{"formula": "Ni5AgCu4Al2", "sg": "Cm, no. 8", "xc": "PBEsol", "average volume per atom [Å³/atom]": 12}
{"formula": "Nb6Cr5Ni", "sg": "Immm, no. 71", "xc": "r²SCAN", "average volume per atom [Å³/atom]": 15}
{"formula": "Mg3Y3AgCuZn", "sg": "P-6, no. 174", "xc": "r²SCAN", "average volume per atom [Å³/atom]": 22}
{"formula": "In9GaPb2", "sg": "P4/mmm, no. 123", "case": "+0.5% biaxial strain in the (010) plane", "xc": "PBEsol", "average volume per atom [Å³/atom]": 26}
{"formula": "CaTiH6", "sg": "R-3, no. 148", "xc": "PBEsol", "average volume per atom [Å³/atom]": 10}
{"formula": "Cu3SbTe4", "sg": "I-42m", "case": "+1% biaxial strain in the (001) plane", "xc": "PET-OMat-S (machine-learned potential)", "average volume per atom [Å³/atom]": 29}
{"formula": "InGa2BP4", "sg": "P-4m2, no. 115", "xc": "MACE-MPA-0 (machine-learned potential)", "average volume per atom [Å³/atom]": 20}
{"formula": "LiScTaCoCu2Al3", "sg": "Pm", "xc": "BEEF-vdW", "average volume per atom [Å³/atom]": 15}
{"formula": "MnPtZn2", "sg": "I4/mmm, no. 139", "case": "at 3 GPa", "xc": "HISS", "average volume per atom [Å³/atom]": 14}
{"formula": "C6H16O14", "sg": "P-1, no. 2", "case": "at 4 GPa", "experimental value": "C6H16O14 (P-1) at ambient pressure: volume 7.50 Å³/atom (295 K, diffraction)", "xc": "r²SCAN+D3(BJ)", "average volume per atom [Å³/atom]": 7}
{"formula": "NiS", "sg": "Cmc2_1, no. 36", "experimental value": "NiS (R3m): volume 14.02 Å³/atom (diffraction)", "xc": "PET-OMat-S (machine-learned potential)", "average volume per atom [Å³/atom]": 16}
{"formula": "In2AlTe4", "sg": "I-4, no. 82", "xc": "PBEsol", "average volume per atom [Å³/atom]": 35}